Within r²SCAN+rVV10 with independent particles and HSE06's gap, at 589 nm, BaS2 (space group C2/c) is found to have a birefringence at 589 nm, if that lies below the direct gap of 0.418 and a refractive index at 589 nm, if that lies below the direct gap of 2.28. Within DFT (r2SCAN), Al1 Mg1 Si1 (space group Pnma) is found to have an energy of formation of -0.03 eV/atom. Within DFT (r2SCAN), Al3 Li1 (space group I4/mmm) is found to have a density of 2.27 g/cm³, an energy above competing phases of 32 meV/atom, a cohesive energy of 3.15 eV/atom and a states at Fermi level of 0.31 per eV per atom. Within a learned potential, harmonic, on a structure that the potential relaxed and DFT didn't, Ge1 S3 Sn1 (space group Ima2) is found to have a lowest optical phonon at Γ (negative if imaginary) by a learned potential of 42 cm⁻¹, a highest phonon at Γ without the LO shift by a learned potential of 426 cm⁻¹, a lowest phonon among the waves that double the cell (negative if imaginary) by a learned potential of -30 cm⁻¹, a most imaginary phonon (negative, or 0 if there is none) by a learned potential of -30 cm⁻¹ and a top of the phonon spectrum by a learned potential of 455 cm⁻¹. In the lab, Ge1 S3 Sn1 (P21/c) shows a highest zone-centre phonon of 432 cm⁻¹ (single crystal, 4.2 K, unpolarised Raman scattering). Within HSE06+D3, F4 Ga1 H4 N1 (space group I4/mcm) is found to have a net moment of 0.00 μB/atom. Cd(NO3)Br (space group Pna21) was studied in r²SCAN+rVV10, where its density equals 4.20 g/cm³ and its cohesive energy equals 3.40 eV/atom. S2 W1 (space group P6_3/mmc) was studied in HSE06+D3, where its calculated least direct gap equals 2.40 eV, its calculated band gap with spin-orbit coupling equals 1.24 eV, its density equals 8.19 g/cm³ and its energy above competing phases equals -911 meV/atom. In the lab, it shows a smallest direct gap of 1.98 eV (300 K, A exciton transition energy, exciton binding not added), a band gap of 1.35 eV (2H) and a density of 7.6 g/cm³. Al1 Bi1 Br6 (space group R3) was studied in r²SCAN+rVV10, where its density equals 4.78 g/cm³, its energy above competing phases equals 13 meV/atom and its cohesive energy equals 2.91 eV/atom. Within DFT-PBE, Ga1 Mg1 Sb1 Se1 (space group Pmn2_1) is found to have a calculated band gap of 0.67 eV. Within r²SCAN+rVV10, Ag1 Au1 K2 Te2 (space group P2/m) is found to have a net moment of 0.00 μB/atom. LiGa3 (space group I4/mmm) was studied in DFT-PBE, where its density equals 5.30 g/cm³, its energy above competing phases equals 16 meV/atom, its cohesive energy equals 2.55 eV/atom and its states at Fermi level equals 0.31 per eV per atom. Within hybrid DFT (HSE06), Al1 Ba1 La1 O4 (space group I4mm) is found to have a calculated band gap of 4.19 eV. Within DFT (r2SCAN), CuZn2GaS4 (space group Pmn21) (temperature: 300) is found to have a lattice thermal conductivity in its best direction at 300 K by the Boltzmann equation in r2SCAN of 15.92 W/(m K), a lattice thermal conductivity in its worst direction at 300 K by the Boltzmann equation in r2SCAN of 15.53 W/(m K), a ratio of the best direction's lattice thermal conductivity to the worst's at 300 K by the Boltzmann equation in r2SCAN of 1.03, a mean lattice thermal conductivity with one isotope of each element at 300 K by the Boltzmann equation in r2SCAN of 15.90 W/(m K), a mean width of the phonons, as a share of their frequency, at 300 K by the Boltzmann equation in r2SCAN of 2.4 % and a share of the lattice thermal conductivity that is tunnelling between modes at 300 K by the Boltzmann equation in r2SCAN of 1 %. KPt2S3 (space group R-3m) was studied in DFT (r2SCAN), where its net moment equals 0.00 μB/atom. Within r²SCAN+U, Mn2 O3 Zn1 (space group Imm2) is found to have an energy of formation of -1.87 eV/atom. F3 N3 O2 Ti4 (space group P1) was studied in r²SCAN+D4, where its energy of formation equals -2.74 eV/atom.